Simulation summary

r2SCAN+U predicts that Ca3Ti2O6 [C2/m] has a maximum magnetic moment on an individual atom of 0.68 μB, a μ_0M of 0.00 T and an energy change from FM to the most stable non-FM ordering of -15 meV per magnetic atom.

r2SCAN+rVV10 predicts that chalcopyrite CdSnSb2 has a heat of formation of -0.1 eV/atom.

r2SCAN+rVV10 predicts that CrNbS2 [Pc] has a mass per unit volume of 5.44 g/cm³, a decomposition energy ΔE_d (compound minus competing phases) of 152 meV per atom and a cohesive energy of the solid of 5.13 eV/atom.

r2SCAN+rVV10 predicts that Cu2HgBeO5 [Cmcm] has a magnetic moment of 0.0 μB per atom.

DFT-r2SCAN predicts that MgCo6P4 [P-6m2] has a volume of 11 A^3/atom. Experiment gives it a volume of 11.62 Å³/atom (diffraction).

DFT-r2SCAN predicts that GaSi5 [Pmma] has a magnetic moment of 0.0 μB per atom.

DFT-r2SCAN gives Ti3MoMn6Al2 [P3m1] (remark: the magnetic order is undecided) a maximum magnetic moment on an individual atom of 2.76 μB, a μ_0M of 0.03 T and an abs(P(E_F)) of 3 %.

DFT-r2SCAN predicts that ZrSi6 [Cmcm] has a heat of formation of -0.2 eV/atom.

DFT-r2SCAN predicts that the (001) surface of Co2SiO4 [Fddd] has a surface formation energy of 0.8 J m⁻².

DFT-r2SCAN predicts that Zr2TiMo5N3 [P4/mmm] has a magnetic moment of 0.0 μB per atom.

DFT-HSE06 predicts that Ga8O5(BO4)(BO3)3 [Cm] has a calculated E_g^dir of 4.89 eV and a calculated band gap with SOC of 4.87 eV. Measurements on Ga8O5(BO4)(BO3)3 (C2/m) find a band gap of 4.46 eV (powder, sol-gel synthesis) and a band gap of 4.46 eV (powder, hydrothermal synthesis).

DFT-r2SCAN predicts that Ti4BN2 [Cmcm] has a mass per unit volume of 4.98 g/cm³, a decomposition energy ΔE_d (compound minus competing phases) of 26 meV per atom, a cohesive energy of the solid of 6.37 eV/atom and a DOS(E_F) of 0.36 per eV per atom.

DFT-r2SCAN gives Pr4Mn8GeSi3C4 [Pmm2] a mass per unit volume of 6.31 g/cm³, a decomposition energy ΔE_d (compound minus competing phases) of 22 meV per atom and a DOS(E_F) of 0.32 per eV per atom.

r2SCAN+U gives Rb14Fe17O32 [R32] a volume of 17 A^3/atom.

DFT-r2SCAN predicts that the (11-24) surface of Li2O [P63/mmc] (remark: perhaps lowered by a distortion) has a surface formation energy of 0.2 J m⁻².

DFT-r2SCAN gives Mn8Ge [I4/mmm] (remark: the magnetic order is undecided) a magnetic moment of 0.0 μB per atom.

DFT-r2SCAN predicts that K3SrNb2Mo2O12 [C2/c] has a mass per unit volume of 5.13 g/cm³, a decomposition energy ΔE_d (compound minus competing phases) of 7 meV per atom, a cohesive energy of the solid of 5.75 eV/atom and a DOS(E_F) of 0.05 per eV per atom.

r2SCAN+rVV10 predicts that InNbTe3 [P3] (remark: the magnetic order is undecided) has a maximum magnetic moment on an individual atom of 0.46 μB, a μ_0M of 0.02 T, an abs(P(E_F)) of 21 % and an energy change from FM to the most stable non-FM ordering of 0.0 meV per magnetic atom.

r2SCAN+U gives BaNi2Cl6 [P-1] (remark: the magnetic order is undecided) a magnetic moment of 0.3 μB per atom.

DFT-r2SCAN gives Co3O2F4 [P4_2/mnm] an energy change from FM to the most stable non-FM ordering of -92 meV per magnetic atom.

r2SCAN+DMFT at 600 K with a fixed double counting, paramagnetic gives Fe4CoNi3 [Im-3m] (double counting: fixed, bands: r2scan, kelvin: 600) a band gap of the paramagnetic state from DMFT of 0.0 eV, a max. long-lived local moment m_z (DMFT, PM phase) of 2.40 μB and a largest equal-time local moment along one axis in DMFT of 2.67 μB.

r2SCAN+rVV10 predicts that Cs4H2Te [Cmmm] has a heat of formation of -0.6 eV/atom.

r2SCAN+rVV10 gives AsSe2 [P-1] a compression modulus of 14 GPa.

DFT-r2SCAN gives CdBe2O3 [P-421m] a heat of formation of -2.4 eV/atom.